Within HSE06, Rb4AsBr3 in P21 is found to have a calculated energy gap of 1.3 eV.
CaLu₅Sc₅SiO₁₈ in Pmc2₁, No. 26 was studied in r²SCAN0, where its calculated energy gap equals 5.8 eV.
AcRu2P2 in I4/mmm was studied in r2SCAN, where its calculated energy gap equals 0.0 eV.
tin monosulfide in P1, No. 1 (non-spin-polarized) was studied in r²SCAN+rVV10, where its calculated energy gap equals 0.9 eV. Measurements on SnS (alpha-SnS, orthorhombic Pnma) find a band gap of 1.05 eV.
VPo₂ in C2/m, No. 12 was studied in r²SCAN+rVV10, where its calculated energy gap equals 0.0 eV.
Within r2SCAN, LiMgTiSbO₆ in R3, No. 146 is found to have a calculated energy gap of 3.4 eV.
Within HSE06, strontium lanthanum gallate in Cmcm, No. 63 is found to have a calculated energy gap of 4.8 eV.
KThAsSe in R3m, No. 160 was studied in HSE06, where its calculated energy gap equals 2.3 eV.
BaSn₁₂Te₁₃ in R3̄, No. 148 was studied in r²SCAN+rVV10, where its calculated energy gap equals 0.4 eV.
Within HSE06, Ra₂BaSrRu₂O₉ in P6₃/mmc, No. 194 is found to have a calculated energy gap of 2.8 eV.
Within DD-r²SCANH with spin-orbit coupling, MgBe4Se2S3 in Imm2 is found to have a calculated energy gap of 4.2 eV.
LiScHf3Te4Se4 in P3m1 was studied in HSE06, where its calculated energy gap equals 0.6 eV.